First-principles data

We ran SevenNet-l3i5 (machine-learned potential) on CoNi2Cu (space group P2/m) and found that its atomic volume is 11 A^3/atom.
We ran SevenNet-0 (machine-learned potential) on Al2Cu (space group I4/mcm) (under an applied pressure of 9 GPa) and found that its atomic volume is 14 A^3/atom. Experimentally, Al2Cu (I4/mcm) at ambient pressure has a volume of 14.96 Å³/atom (diffraction).
When TiPtSi (space group Pnma) (+0.8% biaxial strain in the (001) plane) is calculated with r2SCAN meta-GGA, the atomic volume is 15 A^3/atom.
We ran GGA-PBEsol on MnP-type rhodium germanide (ε_[100] = +0.8%, uniaxial) and found that its atomic volume is 15 A^3/atom. In the lab, unstrained RhGe (Pnma) shows a volume of 15.01 Å³/atom (diffraction).
When TiNb2N3 (space group C2/c) is calculated with r2SCAN meta-GGA, the atomic volume is 10 A^3/atom.
When W2MoCrC4 (space group Cm) is calculated with GGA-PBEsol, the atomic volume is 10 A^3/atom.
When TiW (space group Cmmm) (ε_[010] = +3%, uniaxial) is calculated with GGA-PBE, the atomic volume is 16 A^3/atom.
When ScB4N5 (space group R3m) is calculated with r2SCAN meta-GGA, the atomic volume is 7 A^3/atom.